crystal	symmetry	case	measured	theory	result
LiCO3	R-3c	-	-	MS2	DOS near E<sub>F</sub> (about ±0.2 eV) 0.573 states/eV per atom
Zn<sub>3</sub>Si	P6<sub>3</sub>/mmc, no. 194	-	-	LDA	DOS near E<sub>F</sub> (about ±0.2 eV) 0.358 states/eV per atom
B20 MnSi	P2<sub>1</sub>3, no. 198	+2.25% biaxial strain parallel to (001), zero out-of-plane strain	unstrained MnSi (cubic B20, P213): ordered moment 0.4 μB (for Mn, 0 K)	r²SCAN	DOS near E<sub>F</sub> (about ±0.2 eV) 0.306 states/eV per atom; spin polarisation near the Fermi level -45.34 %; maximum local spin moment 2.337 Bohr magnetons; elastic strain energy 15.73 meV per atom; average of the two in-plane principal stresses (tension taken as positive) 8.830 GPa
RuNiZr<sub>4</sub>	I422, no. 97	-	-	mBEEF	DOS near E<sub>F</sub> (about ±0.2 eV) 1.179 states/eV per atom
ScY<sub>2</sub>Mg<sub>3</sub>	P4/mmm, no. 123	-	-	PBEsol	DOS near E<sub>F</sub> (about ±0.2 eV) 1.304 states/eV per atom; VRH shear modulus G 22.74 GPa; Hill-averaged Young's modulus 58.52 GPa; c<sub>11</sub> 56.05 GPa; c<sub>12</sub> 40.78 GPa; c<sub>13</sub> 39.78 GPa
NaCl-type InTe	-	uniaxially strained by -3% along [111], zero transverse strain	-	HISS	DOS near E<sub>F</sub> (about ±0.2 eV) 0.420 states/eV per atom; average band velocity magnitude at E<sub>F</sub> 10.54 10⁵ m/s; elastic strain energy 6.003 meV per atom; longitudinal stress in uniaxial tension (+) or compression (−) -1.938 GPa
AgSc<sub>2</sub>Si<sub>2</sub>	P4/mbm, no. 127	-	-	LDA	DOS near E<sub>F</sub> (about ±0.2 eV) 0.505 states/eV per atom
GaTa<sub>4</sub>SiN<sub>2</sub>	P-6m2, no. 187	-	-	HSE12	DOS near E<sub>F</sub> (about ±0.2 eV) 0.275 states/eV per atom
B2 AlNi	Pm-3m, no. 221	-	-	LDA	DOS near E<sub>F</sub> (about ±0.2 eV) 0.397 states/eV per atom; average band velocity magnitude at E<sub>F</sub> 7.234 10⁵ m/s
SrAu<sub>2</sub>GeSn	Imm2, no. 44	-	-	HSE06	DOS near E<sub>F</sub> (about ±0.2 eV) 0.234 states/eV per atom
BiCa	P6<sub>3</sub>/mmc, no. 194	+1.6% biaxial strain parallel to (0001), zero out-of-plane strain	-	r2SCAN+SOC	DOS near E<sub>F</sub> (about ±0.2 eV) 0.323 states/eV per atom; average band velocity magnitude at E<sub>F</sub> 7.539 10⁵ m/s; average of the two in-plane principal stresses (tension taken as positive) 1.276 GPa
ZnCaSi<sub>2</sub>	R-3m, no. 166	in the unit cell of CaZnGa<sub>2</sub>	-	r²SCAN	DOS near E<sub>F</sub> (about ±0.2 eV) 0.385 states/eV per atom; average band velocity magnitude at E<sub>F</sub> 6.770 10⁵ m/s; direction-averaged Drude plasma frequency 6.156 eV; ab-plane unscreened plasma frequency 7.190 eV; c-axis unscreened plasma energy 3.208 eV; direction-averaged ρλ 12.26 10⁻¹⁶ Ω m²
WV<sub>3</sub>Si<sub>2</sub>	Fmm2, no. 42	in the unit cell of Ta<sub>3</sub>WSi<sub>2</sub>	-	r²SCAN	DOS near E<sub>F</sub> (about ±0.2 eV) 1.021 states/eV per atom; direction-averaged Drude plasma frequency 2.909 eV; direction-averaged ρλ 14.15 10⁻¹⁶ Ω m²
LaSc3	Cmmm	-	-	BEEF-vdW	DOS near E<sub>F</sub> (about ±0.2 eV) 1.535 states/eV per atom
Y2CoCuC	P4/mmm	on the lattice of Y2CoPdC	-	optB88-vdW	DOS near E<sub>F</sub> (about ±0.2 eV) 0.407 states/eV per atom; maximum local spin moment 0.000 Bohr magnetons
TaNi2Si2	I4/mmm	at 10 GPa	-	SCAN	DOS near E<sub>F</sub> (about ±0.2 eV) 0.478 states/eV per atom